Calculated properties

formula, symmetry, case, method, result, expt.
Al2GaScN4, "Cmmm, no. 65", -, r2SCAN meta-GGA, cell length a 5.956 Å; cell parameter along the b axis 8.425 Å; cell length c 3.002 Å, -
VMo3S5Se3, "P3m1, no. 156", -, r2SCAN+D3(BJ), cell length a 3.219 Å; cell length c 25.02 Å, -
YLaO3, "P-6m2, no. 187", "O-site Cl (ClO), sublattice concentration 1/18", r2SCAN meta-GGA, cell length a 6.276 Å; cell length c 3.172 Å; ⟨d⟩ from the doped site to its 4 NNs 2.691 Å; ΔV/V (per-atom volumes) 3.397 %, -
RhTiAs, "Pnma, no. 62", -, r2SCAN meta-GGA, cell length a 6.363 Å; cell parameter along the b axis 3.812 Å; cell length c 7.391 Å, "a = 6.334, b = 3.816, c = 7.388 Å (diffraction, on the paper's own axes)"
Sn2Au3Ca2, "C2/m, no. 12", -, r2SCAN meta-GGA, cell length a 8.318 Å; cell parameter along the b axis 4.802 Å; cell length c 16.27 Å, -
In3AlAs2Sb2, P1, -, r2SCAN meta-GGA, cell length a 4.396 Å; cell parameter along the b axis 7.598 Å; cell length c 7.640 Å, -
24R-SiC, R3m, "W substituting for Si (site 4 of 8), 4.17% W", r2SCAN meta-GGA, cell length a 3.097 Å; cell length c 60.64 Å; ⟨d⟩ from the doped site to its 4 NNs 2.045 Å; ΔV/V (per-atom volumes) 1.583 %, -
Ge10Si5C, "Pm, no. 6", "Ge-site Al (AlGe) (site 3 of 10), sublattice concentration 1/20", r2SCAN meta-GGA, cell length a 6.679 Å; cell parameter along the b axis 3.814 Å; cell length c 12.78 Å; average distance from the dopant site to its nearest neighbor 2.016 Å; ΔV/V (per-atom volumes) 0.037 %, -
ordered Cd0.25Hg0.75Te, "Pmn21, no. 31", -, r2SCAN meta-GGA, cell length a 9.287 Å; cell parameter along the b axis 8.033 Å; cell length c 7.625 Å; mass density 7.149 g/cm³; mean nearest-neighbor separation 2.844 Å; mean separation ⟨d⟩ between cadmium and its 4 closest neighbors 2.843 Å, -
Hg11GaMg4Te16, "I-42m, no. 121", -, r2SCAN meta-GGA, cell length a 13.07 Å; cell length c 13.09 Å, -
ScLuLa2O6, "P3m1, no. 156", -, HSE06 hybrid DFT, cell length a 3.726 Å; cell length c 11.83 Å; mass density 6.934 g/cm³; mean nearest-neighbor separation 2.233 Å; separation of the closest pair of atoms 1.989 Å, -
In2Mg5Sr, "Immm, no. 71", -, r2SCAN meta-GGA, cell length a 4.593 Å; cell parameter along the b axis 8.519 Å; cell length c 10.91 Å; mass density 3.414 g/cm³; mean nearest-neighbor separation 2.949 Å; separation of the closest pair of atoms 2.866 Å, -
Ba2Si, Pnma, -, r2SCAN meta-GGA, cell length a 8.465 Å; cell parameter along the b axis 5.410 Å; cell length c 10.12 Å, "a = 8.43, b = 5.4, c = 9.88 Å (diffraction, on the paper's own axes)"
Ti2NbSi3C6, "P3m1, no. 156", "Ti-site In (InTi) (site 1 of 2), sublattice concentration 1/6", r2SCAN meta-GGA, cell length a 3.211 Å; cell length c 16.24 Å; ⟨d⟩ from the doped site to its 4 NNs 2.221 Å; ΔV/V (per-atom volumes) 1.310 %, -
In3Zn3Sc2, "Pmmm, no. 47", "Sc-site Nb (NbSc), sublattice concentration 1/8", r2SCAN meta-GGA, cell length a 4.235 Å; cell parameter along the b axis 4.258 Å; cell length c 8.446 Å; ⟨d⟩ from the doped site to its 12 NNs 2.962 Å; ΔV/V (per-atom volumes) -1.364 %, -
CuAl2-type FeGe2, -, "Ge-site Au (AuGe), sublattice concentration 1/16", DFT (PBEsol), cell length a 5.852 Å; cell length c 4.869 Å; ⟨d⟩ from the doped site to its 15 NNs 2.883 Å; ΔV/V (per-atom volumes) 1.371 %, -